Computed values

According to r2SCAN meta-GGA, the point defect Cd_Zn in ReZnF6 (R-3, rhombohedral) (1 of 4 replaced) has an a-axis lattice constant of 5.101 Å, a c lattice constant of 14.18 Å, a ⟨d⟩ from the doped site to its 6 NNs of 2.198 Å and a volume change per atom of 2.724 %.

At the r2SCAN meta-GGA level, Hf4Nb3WC6 (P1) shows a Nb–neighbour distance averaged over the 4 closest atoms of 2.186 Å.

According to r²SCAN+D3(BJ)-ATM, the point defect v_Zn^0 in ZnCaBaS3 (Cmcm, orthorhombic) (36-atom cell, chemical potentials of the pure elements) has a ΔE_f of 4.11 eV.

At the r2SCAN meta-GGA level, the point defect Si_As in Th3P4-type Pa3As4 (1 of 16 replaced) shows a D(E) averaged from about 0.4 eV below to about 0.4 eV above E_F of 1.625 states/eV per atom.

At the DFT (PBEsol) level, Ga2Ti2O7 (P21/c) shows a hole effective mass m_h* harmonically averaged over directions of 1.552 m_e, a G_VRH of 23.65 GPa, a Young's modulus (Voigt–Reuss–Hill average) of 64.42 GPa, a Poisson's ratio (Hill) of 0.362 and a polycrystalline longitudinal sound velocity of 5.094 km s⁻¹.

At the HSE06 hybrid DFT level, the orthorhombic CrB(100) surface (slab thickness = 5.8 Å) (remark: doubtful: it includes the strain energy of another functional's geometry) shows a surface formation energy of 4.52 J/m^2.

At the DFT-LDA level, the point defect N_i^0 in CuRh2Ge (Fm-3m, cubic) (32-atom simulation cell) shows a D(E) averaged from about 0.4 eV below to about 0.4 eV above E_F of 0.420 states/eV per atom.

At the PET-OMAD-S (machine-learned potential) level, La8AsP3Se4 (C2, monoclinic) shows a polycrystalline transverse sound velocity of 1.971 km s⁻¹ and a Debye temperature Θ_D from the average sound velocity of 218.4 K.

At the SevenNet-0 (machine-learned potential) level, InY2P (R-3m, rhombohedral) shows a B_0 of 65 GPa.

According to DD-RSH-CAM, a neutral S vacancy in GaS (Pnnm) (64-atom cell) has a calculated widest DOS gap near the Fermi level E_F of 2.346 eV and a calculated HOMO-LUMO gap of 2.346 eV. When undoped GaS (beta polytype, hexagonal, P63/mmc) is measured, the band gap is 2.53 eV (300 K, photomodulated reflectance).

According to optB88-vdW, cubic perovskite BaRuO3 (Pm-3m) has a D(E) averaged from about 0.4 eV below to about 0.4 eV above E_F of 0.684 states/eV per atom, a spin polarization P close to the Fermi level of -0.91 % and a highest spin magnetic moment among all atomic sites of 0.924 μB.

At the DFT (PBEsol) level, Hf3Ni4Si4 (Immm) shows a D(E) averaged from about 0.4 eV below to about 0.4 eV above E_F of 0.375 states/eV per atom.

According to PET-MAD-S 1.6 (machine-learned potential), the BaBF5(100) surface (Pmn21, orthorhombic) (slab thickness = 7.4 Å) has a surface formation energy of 0.51 J/m^2.

According to r2SCAN meta-GGA, a neutral Se-on-In antisite (5-fold site) in In3Se2 (Fdd2) (30-atom cell) has a D(E) averaged from about 0.4 eV below to about 0.4 eV above E_F of 0.222 states/eV per atom.

At the r2SCAN meta-GGA level, the TlCsTe(11-20) surface (P3m1, trigonal) (slab thickness = 14.9 Å) shows an ionization energy of 2.97 eV.

According to TASK, chalcopyrite ZnSiAs2 has a calculated widest DOS gap near the Fermi level E_F of 1.940 eV and a calculated HOMO-LUMO gap of 1.940 eV. Experimentally, it has a band gap of 1.7 eV (chalcopyrite, 298 K).

At the DFT (PBEsol) level, the (110) surface of Pt4Ag (I4/m) (13.3 Å film) shows a D(E) averaged from about 0.2 eV below to about 0.2 eV above E_F of 1.436 states/eV per atom.

At the r2SCAN meta-GGA level, the SnO2(001) surface (Pnma, orthorhombic) (slab thickness = 11.3 Å) shows a calculated bandgap energy of 2.03 eV. As measured, bulk SnO2 (P42/mnm) has a band gap of 3.5 eV (approximate).

According to r²SCAN+D3(BJ), a 2D form of Cu2Sb2Se5 (C2/m, monoclinic) (1L) has a cleaving energy of 0.39 J/m^2.

According to DFT (PBEsol), the point defect Ni_Zn in GaZnSr (P63/mmc, hexagonal) (1 of 8 replaced) has a ⟨d⟩ from the doped site to its 3 NNs of 2.432 Å and a volume change per atom of -0.211 %.

At the DFT (PBEsol) level, the (11-20) surface of Sc2In3N5 (R3m) (3.5 Å film) shows an electron affinity of 3.14 eV.

According to LAK, the point defect v_Sb^0 in cubic double perovskite AlSr2SbO6 (40-atom cell, chemical potentials of the pure elements) (remark: doubtful: it includes the strain energy of another functional's geometry) has a ΔE_f of 13.26 eV.

At the EAM (force field) level, the CuAu4Pd3(010) surface (C2/m, monoclinic) (slab thickness = 10.0 Å) shows a surface formation energy of 1.32 J/m^2.

According to HSE06 hybrid DFT, Ca5SrO6 (C2/m, monoclinic) has an a-axis lattice constant of 5.967 Å, a cell length b of 10.34 Å, a c lattice constant of 5.963 Å, a mass density of 3.677 g/cc, an average nearest-neighbor distance ⟨d_NN⟩ of 2.385 Å and an angle β between the conventional lattice vectors a and c of 109.5 deg.

At the DFT-LDA level, a sheet of MnRhCl6 (C2) (1 layer) shows an electron affinity of 6.19 eV.

At the rVV10 level, the point defect v_S^0 (site 2 of 4) in Sn3PbS4 (Pm, monoclinic) (32-atom cell, chemical potentials of the pure elements) shows a ΔE_f of 2.17 eV.

According to TASK, Sn substituting for V in Sr3V2O8 (R-3m) (25% Sn) has a calculated widest DOS gap near the Fermi level E_F of 3.757 eV. As measured, undoped Sr3V2O8 (rhombohedral, R-3m) has an optical gap of 3.85 eV (fundamental absorption boundary, optical absorption).

At the r2SCAN meta-GGA level, the (110) surface of CoNiCu3Al5 (P4mm) (8.2 Å film) shows a D(E) averaged from about 0.2 eV below to about 0.2 eV above E_F of 0.320 states/eV per atom, a spin polarization P close to the Fermi level of 6.38 % and a highest spin magnetic moment among all atomic sites of 1.229 μB.

At the OFR2 level, PtPd5P (P4/mmm) shows a D(E) averaged from about 0.4 eV below to about 0.4 eV above E_F of 0.732 states/eV per atom.

According to HSE06 hybrid DFT, Sc2TeSe (P4/mmm) (remark: doubtful: it includes the strain energy of another functional's geometry) has an energy relative to the composition-weighted average of ScSe and ScTe in their Fm-3m forms of 68.06 meV per atom.

At the r2SCAN meta-GGA level, a neutral O vacancy (site 1 of 5) in CoBiAsO5 (P-1) (32-atom cell) shows a largest displacement magnitude among host-lattice atoms of 0.216 Å.

At the r2SCAN meta-GGA level, a neutral Ca vacancy in CaRuGa2 (R-3m) (32-atom cell) shows a D(E) averaged from about 0.4 eV below to about 0.4 eV above E_F of 0.499 states/eV per atom.